Calculated properties

With HSE06 hybrid DFT, we obtain for monoclinic lanthanum gallium selenide La3Ga2Se7 in #4 a calculated band gap of 2.17 eV.
Calculations on 4H-SrMnO3 in P63/mmc with r2SCAN meta-GGA yield a calculated band gap of 2.42 eV. In the lab, SrMnO3 (4H hexagonal perovskite, P63/mmc) shows a band gap of 2.5 eV (film, UV-Vis transmission).
Calculations on tetragonal Na2MgAl2SiO4(PO4)2 in #142 with r2SCAN meta-GGA yield a calculated band gap of 6.18 eV.
Calculations on tetragonal Ni-Ru-Al compound Ni3Ru2Al6 in #139 with r2SCAN meta-GGA yield a calculated band gap of 0.00 eV.